DFT results

platinum diselenide (PtSe2) (space group P-3m1); r²SCAN-L; calculated least direct gap 0.71 eV
calcium iridate (CaIrO3) (space group Cmcm); B3LYP; calculated least direct gap 1.76 eV
YSAG (yttrium scandium aluminum garnet); vdW-DF3-opt2; calculated least direct gap 4.39 eV [observed: band gap 6.0 eV (garnet, 298 K)]
double perovskite barium nickel tungstate; vdW-DF3-opt2; calculated least direct gap 1.53 eV [observed: band gap 3.2 eV (powder, UV-visible diffuse reflectance)]